First-principles data

HISS gives In₃Al₃P₅As (space group Cm) an average volume per atom of 23 Å3/atom.

r2SCAN+D3(BJ)-ATM gives CdZn3O4 (space group R3m) (-0.8% biaxial strain in the (11-20) plane) an average volume per atom of 13 Å3/atom.

GGA-PBEsol predicts that TaCu₃ (space group Fm-3m) has an average volume per atom of 13 Å3/atom.

DFT-LDA gives YNb₃Al₈ (space group R3m) an average volume per atom of 16 Å3/atom.

GGA-PBEsol predicts that Sr4Ir4AlCdSi2 (space group I4mm) has an average volume per atom of 23 Å3/atom.

PET-OMAD-S (machine-learned potential) gives Ir₃PtCu₄ (space group P4/mmm) an average volume per atom of 13 Å3/atom.

Stillinger-Weber (force field) gives Cd₂Zn₄S₃Se₃ (space group P3m1) an average volume per atom of 23 Å3/atom.

PET-OMat-S (machine-learned potential) gives CdPb₃Se₄ (space group Pm-3m) an average volume per atom of 29 Å3/atom.

HSE06+D3(BJ) predicts that ordered PtBr₀.₅Cl₂.₅I (space group Cm) (remark: doubtful) has an average volume per atom of 25 Å3/atom.

HISS gives HfIr₂ (space group Cmmm) an average volume per atom of 16 Å3/atom.

TM gives LaIrAs₂ (space group R-3m) an average volume per atom of 20 Å3/atom.

r2SCAN+rVV10 gives SnO2 (space group Ibam) (at 6 GPa) an average volume per atom of 13 Å3/atom. When SnO2 (P42/mnm) at ambient pressure is measured, the volume is 11.92 Å³/atom (diffraction).

OFR2 gives TiCuAl2 (space group P4/mmm) an average volume per atom of 14 Å3/atom.

BEEF-vdW predicts that SrGa₄ (space group Fmmm) has an average volume per atom of 22 Å3/atom. As measured, SrGa4 (I4/mmm) has a volume of 21.22 Å³/atom (120 K, diffraction).

rVV10 predicts that ordered Hf₀.₆Zr₀.₄S₁.₂Se₀.₈ (space group P3m1) (P = 0.5 GPa) has an average volume per atom of 24 Å3/atom.

MACE-MPA-0 (machine-learned potential) gives YAlP₂ (space group P3m1) an average volume per atom of 25 Å3/atom.

optB86b-vdW gives Ta (space group Pm-3n) an average volume per atom of 18 Å3/atom. Measurements on Ta (P-421m) find a volume of 18.44 Å³/atom (295 K, diffraction).

DFT-LDA gives Ti₄O (space group Pm-3m) an average volume per atom of 13 Å3/atom.

GGA-PBEsol predicts that CdO (space group P6₃/m) has an average volume per atom of 19 Å3/atom. When CdO (Fm-3m) is measured, the volume is 12.95 Å³/atom (diffraction).

GFN1-xTB (tight binding) predicts that ordered Ge₀.₁₂₅Si₀.₈₇₅C (space group F-43m) has an average volume per atom of 11 Å3/atom.

GFN1-xTB (tight binding) gives ordered Si₀.₅Sn₀.₅ (space group Imm2) (under uniaxial strain of -1.5% in the [001] direction) an average volume per atom of 29 Å3/atom.

r²SCAN gives SrPdCuGe2 (space group I-4m2) (at 12 GPa) an average volume per atom of 17 Å3/atom.

SevenNet-l3i5+D3(BJ) (machine-learned potential) predicts that Na₂TeF₆ (space group P-31m) has an average volume per atom of 15 Å3/atom.

r2SCAN+SOC gives Pd₂In₃ (space group P-3m1) an average volume per atom of 20 Å3/atom.

DFT-LDA predicts that ordered Ba₀.₇₅Ca₀.₂₅S (space group Cmmm) has an average volume per atom of 29 Å3/atom.

r2SCAN+SOC gives Ag2ZnSe4 (space group I41/a) an average volume per atom of 22 Å3/atom.

PET-MAD-S 1.6 (machine-learned potential) predicts that ordered Hf₁.₅Zr₀.₂₅Ti₀.₂₅Rh (space group I4mm) has an average volume per atom of 18 Å3/atom.

PET-OMAD-S (machine-learned potential) predicts that ordered Mg₀.₂₅Cd₀.₇₅S₀.₇₅Se₀.₂₅ (space group Cm) has an average volume per atom of 25 Å3/atom.

DFT-LDA predicts that TiNbGaC (space group P-6m2) has an average volume per atom of 13 Å3/atom.

GGA-PBEsol gives BaAg2Cl8 (space group I422) an average volume per atom of 28 Å3/atom.

r²SCAN predicts that ordered Sc₀.₂Ga₀.₈N (space group I-4m2) has an average volume per atom of 12 Å3/atom.

HSE gives rutile PbO₂ an average volume per atom of 14 Å3/atom. As measured, PbO2 (P42/mnm) has a volume of 13.87 Å³/atom (diffraction).